| Formula | Symmetry | System | observed | Theory | Remark | Theoretical VBM–CBM gap [eV] |
|---|---|---|---|---|---|---|
| Al3CuRu2(110) | P4/mmm | 8.6 Å thick film | - | SOGGA | - | 0.00 |
| InAu2SbBi2 | - | (11-20) film, about 9 Å thick (on the ordered crystal's own axes), with Sn for the outermost In | - | optB86b-vdW | - | 0.00 |
| AlCu4Ni2(11-20) | R3m | 6.4 Å thick film | - | r²SCAN | - | 0.00 |
| FeB-type zirconium monogermanide | - | - | band gap 0 eV (metallic, no gap) | BEEF-vdW | - | 0.00 |
| VAgCs2S4(010) | Fddd | 7.0 Å thick film | - | HISS | - | 2.73 |
| AlWTa2 | P4/mmm | - | - | LAK | - | 0.00 |
| ordered Cd0.8Hg0.2S0.8Se0.2 | Imm2 | - | - | GGA-PBEsol | - | 0.42 |
| MnP-type FeAs | Pnma | - | band gap 0 eV (metallic, no gap) | HSE06 | not the ground state | 0.00 |
| ordered Mg0.2Cd0.8Te(11-20) | R3m | 6.9 Å thick film | - | r²SCAN | - | 2.08 |
| Al2BP2As | I-4m2 | - | - | PBEsol+D3 | - | 0.62 |
| LiFePb2O6 | C2/c | (001) surface, 8.5 Å film | - | HSE06 | not the ground state | 0.00 |
| AlAgBaGe2 | I-4m2 | - | - | GGA-PBEsol | doubtful: it relaxed to a cell whose proportions differ from the given one's by over 8% | 0.00 |
| PtLaMg2(010) | Cmcm | 15.5 Å thick film | - | optB86b-vdW | - | 0.00 |
| ZnCaPH | R-3m | - | - | HSE12 | - | 1.78 |
| AlZn8Pt6 | R-3 | - | - | r²SCAN+rVV10 | - | 0.00 |
| Ga5PtSc3(10-10) | P-62m | 11.4 Å thick film | - | HSE06 | - | 0.00 |
| NbPd2 | - | (110) film, about 9 Å thick, with Ta for the outermost Nb | - | LDA | - | 0.00 |
| Au2CaSi2 | - | thin film exposing the (100) face, thickness ≈ 11 Å, Ag substituted for the outermost Au | - | PBEsol+D3 | - | 0.00 |
| Au5Ta(110) | C2/m | 11.1 Å thick film | - | r²SCAN+D3(BJ)-ATM | - | 0.00 |
| PdNiSn4 | P21/c | (010) surface, 10.4 Å film | - | GGA-PBEsol | - | 0.00 |
| GaIn2AgSc4 | R-3m | - | - | HSE06 | - | 0.00 |
| Zr6C2N | - | thin film exposing the (101) face, film thickness ca. 10 Å, Miller indices {301} in the underlying tetragonal lattice, Ge substitution at the outermost C positions | - | v2-sregTM | - | 0.00 |
| CdTe | Pmmn | - | CdTe (F-43m): band gap 1.44 eV | HSEsol+SOC | - | 1.23 |
| ordered AlP0.6As0.4(010) | Cm | 3.9 Å thick film | - | HSE06 | - | 2.87 |